DFT results

| formula | symmetry | system | measured | method | average volume per atom [Å³/atom] |
|---|---|---|---|---|---|
| KGaTe2 | I-42d | - | - | HISS | 36.3 |
| Na2PbHgCl6 | R3, no. 146 | - | - | PET-MAD-S 1.6 (machine-learned potential) | 27.0 |
| CsO4I | I41/amd | - | CsO4I (Pnma): volume = 21.20 Å³/atom (diffraction) | SevenNet-0+D3(BJ) (machine-learned potential) | 22.6 |
| BaWF6 | Fm-3m | -1% uniaxial strain along [001] | - | DFT-r2SCAN | 23.4 |